D022 NbAl₃; rev-vdW-DF2; DOS within ~0.2 eV of EF 0.163 states/eV per atom; Fermi-surface average of vF 2.886 10⁵ m/s
Ti₃IrN (Pm3̄m, No. 221); DFT (r2SCAN); DOS within ~0.2 eV of EF 0.639 states/eV per atom; G_Hill 99.30 GPa; polycrystalline Young's modulus (Hill) 259.8 GPa; elastic stiffness c11 406.0 GPa; elastic stiffness c12 136.0 GPa; elastic stiffness c44 80.71 GPa
Nb₃SnGe₅ (C2, No. 5); SOGGA11; DOS within ~0.2 eV of EF 0.424 states/eV per atom
Fe (Fm-3m), +1.2% shear strain between [001] and [110]; rVV10; DOS within ~0.2 eV of EF 1.484 states/eV per atom; Fermi-surface average of vF 3.790 10⁵ m/s; degree of spin polarisation around EF 3.38 %; highest spin moment of any atom 0.891 μB; elastic strain energy 7.476 meV atom⁻¹; σ_shear 2.378 GPa; vs observed: unstrained Fe (fcc, Fm-3m): ordered moment = 0.7 μB (for Fe, metastable fcc phase)
RbCuScF₆ (P312, No. 149), constrained to the RbCuAlF₆ lattice; DFT (r2SCAN) (remark: doubtful: the average over energy may be far from the value at the Fermi level itself, and can even change the other way); DOS within ~0.2 eV of EF 0.615 states/eV per atom
Sc₄FeAl₃ (P4/mmm, No. 123), under biaxial strain of +1.6% in the (001) plane; DFT (r2SCAN); DOS within ~0.2 eV of EF 0.314 states/eV per atom; average in-plane stress (tensile positive) 1.651 GPa
MgHf₂Pt₄Zn (R3̄m, No. 166), uniaxial [0001] strain of +1.2%; hybrid DFT (HSE06); DOS within ~0.2 eV of EF 0.396 states/eV per atom; elastic strain energy 1.379 meV atom⁻¹; uniaxial stress (tension positive) 2.117 GPa
VGe₂ (Fddd, No. 70); OFR2; DOS within ~0.2 eV of EF 0.671 states/eV per atom
Ir3Sn4 (C2/m); r2SCAN-L; DOS within ~0.2 eV of EF 0.538 states/eV per atom
Ni₃Au₂Zn₃ (P4̄m2, No. 115), uniaxial [001] strain of -0.75%; DFT-PBEsol; DOS within ~0.2 eV of EF 0.387 states/eV per atom; elastic strain energy 0.168 meV atom⁻¹; uniaxial stress (tension positive) -0.680 GPa
Nb₂CoAl₄ (Cm, No. 8); r2SCAN+rVV10; DOS within ~0.2 eV of EF 0.399 states/eV per atom; degree of spin polarisation around EF -3.34 %; highest spin moment of any atom 1.504 μB
TiSe₂ (R3̄m, No. 166); r2SCAN+D3(BJ) (remark: doubtful: the average over energy may be far from the value at the Fermi level itself, and can even change the other way); DOS within ~0.2 eV of EF 0.214 states/eV per atom
KMnAs (P4/nmm); rev-vdW-DF2 (remark: not the ground state); DOS within ~0.2 eV of EF 0.729 states/eV per atom; degree of spin polarisation around EF -30.79 %; highest spin moment of any atom 1.911 μB; vs observed: ordered moment = 4.03 μB (powder, for Mn, 14 K, neutron diffraction)
TiNi₃ (I4/mmm, No. 139); DFT-PBEsol; DOS within ~0.2 eV of EF 0.791 states/eV per atom; Fermi-surface average of vF 2.171 10⁵ m/s
GaAs (P2/m, No. 10); WC; DOS within ~0.2 eV of EF 0.454 states/eV per atom; Fermi-surface average of vF 12.09 10⁵ m/s
PbSiGe₂ (Amm2, No. 38); hybrid DFT (HSE06); DOS within ~0.2 eV of EF 0.037 states/eV per atom